DFT results

rVV10 predicts that HfZrSe2Te2 (P2/m) has an electronic density of states near the Fermi level (within about 0.2 eV) of 0.164 states/eV per atom.
PBE+D3(BJ) gives CuBr2 (C2/m, monoclinic) (-1.6% biaxial strain in the (001) plane) a cell volume per atom of 24.0 Å³ per atom. In the lab, unstrained CuBr2 (C2/m) shows a volume of 25.58 Å³/atom (293 K, diffraction).